PET-OMat-S (machine-learned potential) gives monoclinic Nb3 W1 (No. 10) a GH of 24.04 GPa, an E_Hill of 69.29 GPa, a Poisson's ratio νH in the Hill approximation of 0.441, a polycrystalline P-wave velocity of 4.584 km/s, a transverse sound velocity vt of the polycrystalline aggregate of 1.486 km/s and a Debye temperature from elastic constants of 193.5 K.
DFT-r2SCAN predicts that tetragonal Pb2 Pd1 (No. 140) (-1.5% uniaxial deformation along [001]) has a near-Fermi-level density of states (DOS, window half-width ≈ 0.2 eV) of 0.483 states/eV per atom.
PET-OMat-S (machine-learned potential) predicts that HfZrTi2O8 (Pm) (-0.75% uniaxial strain along [010]) has a volume per atom of 18.9 Å³ per atom.
DFT-PBEsol predicts that Sn3Si2 (Cm) has a volume per atom of 28.2 Å³ per atom.
DFT-PBE gives rock-salt lead selenide a volume per atom of 30.1 Å³ per atom. As measured, PbSe (Fm-3m) has a volume of 28.67 Å³/atom (298 K, diffraction).
PET-OMat-S (machine-learned potential) predicts that rhombohedral Co3 Pt1 S2 Sn1 (No. 166) (+1.6% uniaxial deformation along [0001]) has a volume per atom of 15.1 Å³ per atom.
DFT-PBEsol gives tetragonal Ge1 Mo1 Si1 (No. 107) (+2.4% (110) biaxial strain) a strain component in the direction normal to (110) of -0.848 %.
PBE+D3(BJ) gives trigonal ordered SnS1.5Se0.5 (No. 156) (-2.4% (0001) biaxial strain) a strain component in the direction normal to (0001) of 1.798 %.
DFT-PBE predicts that a sheet of VTeSe (on the lattice of NbTeSe) has a total magnetic moment per atom of 0.33 μ_B/atom.
DFT-PBE gives tetragonal Cu1 Li1 O1 (No. 139) (+2.25% shear deformation between [110] and [001]) a mean distance to the closest neighbouring atom of 1.898 Å, a d_min(Cu–first shell) of 1.864 Å and a largest Cu–ligand distance in the first coordination shell of 1.864 Å.
DFT-PBE gives orthorhombic As1 C1 Cr3 (No. 63) a total magnetic moment per atom of 0.00 μ_B/atom.
DFT-PBE gives ferric phosphate-II (remark: not the ground state) a total magnetic moment per atom of 0.83 μ_B/atom.
DFT-r2SCAN gives orthorhombic ordered Ge0.5SiSn0.5C (No. 44) (under 6 GPa pressure) a largest C–ligand distance in the first coordination shell of 1.994 Å and a volumetric strain of -4.176 %.
DFT-PBE gives cubic Au1 Ge1 Sc1 (No. 216) a heat of formation of -0.70 eV/atom.
DFT-r2SCAN predicts that rock-salt lanthanum monoselenide has a near-Fermi-level density of states (DOS, window half-width ≈ 0.2 eV) of 0.592 states/eV per atom and a Fermi velocity averaged over the Fermi surface of 7.019 10⁵ m/s.
PET-MAD-S 1.6 (machine-learned potential) predicts that orthorhombic N3 Nb1 Ti2 (No. 47) has a volume per atom of 10.0 Å³ per atom.
DFT-PBEsol gives monoclinic C1 Hf1 N1 Ti1 (No. 8) (uniaxial strain ∥ [010]: +1.5%, transverse dimensions constant) a near-Fermi-level density of states (DOS, window half-width ≈ 0.4 eV) of 0.289 states/eV per atom, a strain energy of 3.800 meV/atom and an applied uniaxial stress (σ > 0 for tension) of 7.644 GPa.
rev-vdW-DF2 predicts that w-BN (P63mc) has a mass per unit volume of 3.464 g cm⁻³, a mean distance to the closest neighbouring atom of 1.565 Å, a unit-cell parameter a of 2.551 Å, a lattice parameter c of 4.221 Å and a shortest B nearest-neighbor distance of 1.565 Å. When BN (P63mc) is measured, the density is 3.48 g/cm³ (wurtzite, 300 K) and a = 2.55, c = 4.215 Å (wurtzite (B4), X-ray powder diffraction).
SevenNet-l3i5 (machine-learned potential) predicts that tetragonal ordered Sr0.5Ba0.5HfO3 (No. 123) has a heat of formation of -3.38 eV/atom.
DFT-PBE gives orthorhombic Ba2 I2 S1 (No. 72) (+1.5% uniaxial deformation along [010]) a theoretical minimum vertical band gap of 2.691 eV.
DFT-PBE predicts that a sheet of CuCl2 (+2% biaxial strain in its plane) (remark: doubtful) has a WF of 6.54 eV.
PBE0 predicts that monoclinic Cr1 Cs1 P2 Se7 (No. 5) (+1% uniaxial deformation along [100]) has a total magnetic moment per atom of 0.27 μ_B/atom.
DFT-r2SCAN predicts that cubic scandium nitride has a theoretical minimum vertical band gap of 1.326 eV. Experimentally, ScN (Fm-3m) has a smallest direct gap of 2.1 eV (rock-salt).
DFT-r2SCAN gives AgCu2Sn (Pm) (+2.4% uniaxial strain along [001]) a largest Cu–ligand distance in the first coordination shell of 3.350 Å and a mean ε_trans of -0.807 %.